Compound  Symmetry  Case  Method  Remark  Result  expt.
monoclinic Nb2ScLuO8  Cm  -  r²SCAN  -  mean electron effective mass 1.10 electron masses  -
monoclinic Zn5BeS4Te2  Cm  -  r²SCAN  -  mean electron effective mass 0.21 electron masses  -
orthorhombic ordered ZrNbAl0.75Ga0.25  Amm2  -  r²SCAN  -  volume 19 Å³ per atom  -
rhombohedral Ba4N2FCl  R-3m  -  HSE  -  theoretical smallest direct gap 1.947 eV; hole mass (harmonic mean over directions) 2.451 m_e; shear modulus (Hill average) 21.62 GPa; Young's modulus (Hill average) 56.13 GPa; elastic constant C11 78.55 GPa; elastic constant C12 33.39 GPa  -
tetragonal ordered Ba0.5Sr0.25Ca0.25  P4mm  -  r²SCAN  doubtful  resistivity from phonons at 300 K (in the basal plane) 73.94 μΩ cm; resistivity from phonons at 300 K (along c) 82.51 μΩ cm; electron-phonon coupling constant λ 0.199; electrons' mean free path at 300 K 9.159 nm  -
A15 IrNb3  -  biaxial ε_∥ = +1%, (001) plane  GGA-PBEsol  without LO-TO splitting  highest zone-center phonon frequency 294 cm⁻¹  -
tetragonal Zn4Au2Pt3Rh3  I4/mmm  ε_[001] = -1.6%, uniaxial  GGA-PBEsol  -  density of states within about 0.4 eV of the Fermi level 0.716 states/eV per atom; energy relative to the unstrained cell 0.603 meV/atom; uniaxial stress, positive in tension -0.766 GPa  -
trigonal Al2NP  P3m1  P = 2.5 GPa  r²SCAN  without LO-TO splitting  highest zone-center phonon frequency 679 cm⁻¹  -
tetragonal CoYBN  P4/nmm  -  MACE-MPA-0 (machine-learned potential)  -  lowest optical phonon at the zone centre (negative if imaginary) 143.7 cm⁻¹  -
orthorhombic Mg2PN3  Cmc21  -  PET-MAD-S 1.6+D3(BJ) (machine-learned potential)  -  volume 11 Å³ per atom  volume = 10.87 Å³/atom (diffraction)
Ti2SiGe3  P3m1  -  optB88-vdW  -  formation energy 0.3 eV per atom  -
tetragonal SnInNaO4  I-4  -  GGA-PBEsol  -  static dielectric constant 7  -
Mg6GaSn  P4/mmm  -  GGA-PBEsol  without LO-TO splitting  highest zone-center phonon frequency 262 cm⁻¹  -
In3Ga2Al2Sb7  I-4m2  -  TPSS  -  theoretical band gap 0.2 eV  -
monoclinic ordered CaAl1.5In0.5O4  Pm  -  r2SCAN+D4  doubtful  hole mass (harmonic mean over directions) 1.450 m_e  -
monoclinic MnAg2SiS3Se  Cm  -  DSH  -  theoretical band gap 2.4 eV  -
2H delafossite AlAgO2  -  +2.25% shear, axes [11-20] and [0001]  GGA-PBEsol  -  energy relative to the unstrained cell 0.354 meV/atom; shear stress 0.444 GPa  -
Zn2SSe  R3m  -  PET-MAD-S 1.6 (machine-learned potential)  -  volume 21 Å³ per atom  -
tetragonal Co3Ru3WTa  P4mm  -  rSCAN  -  volume 13 Å³ per atom  -
rhombohedral AlBi3Se6  R3m  -  rVV10  without LO-TO splitting  highest zone-center phonon frequency 278 cm⁻¹  -
orthorhombic ordered Zn0.5Cd0.5Se  Cmmm  -  GGA-PBEsol  -  highest zone-centre vibration of the computed cell 222.0 cm⁻¹; energy of mixing from CdSe and ZnSe in the P42/mnm structure 8.568 meV/atom  -
monoclinic Sr3Ba3P3I2Cl  Cm  -  HSE  doubtful: it includes the strain energy of another functional's geometry  energy of mixing from BaSrPCl and BaSrPI in the R3m structure 13.04 meV/atom  -
tetragonal PbCd4S5  I4/mmm  -  PET-MAD-S 1.6 (machine-learned potential)  -  formation energy -0.7 eV per atom  -
Ba3PbSn2O9  P-3m1  -  HSE  -  volume 14 Å³ per atom  -
CdTe  -  +1.12% shear, axes [001] and [110]  r²SCAN  -  mean distance to the nearest neighbour 2.837 Å; shortest distance from Cd to its first shell of neighbours 2.837 Å; longest distance from Cd to its first shell of neighbours 2.843 Å  -
tetragonal ordered Mg0.25Cd0.5Hg0.25S  I-42m  -  r²SCAN  without LO-TO splitting  highest zone-center phonon frequency 344 cm⁻¹  -
tetragonal Cu3WTi4  P4/mmm  -  PET-OMat-S (machine-learned potential)  -  formation energy -0.1 eV per atom  -
tetragonal CuBa2O2F2  I4/mmm  +5.4% shear, axes [110] and [001]  HSE  -  lowest optical phonon at the zone centre (negative if imaginary) 81.34 cm⁻¹  -
cubic Cu6IrSc  Fm-3m  -  v2-sregTM  -  density of states within about 0.2 eV of the Fermi level 0.472 states/eV per atom  -
TaTiVN3  P3  -  vdW-DF-cx  -  theoretical band gap 0.0 eV  -
tetragonal Nb2Se  P4/nmm  -  r2SCAN+rVV10  -  formation energy -0.6 eV per atom  -
cubic AuRuHf2  Fm-3m  -  GGA-PBEsol  -  bulk modulus 183 GPa  -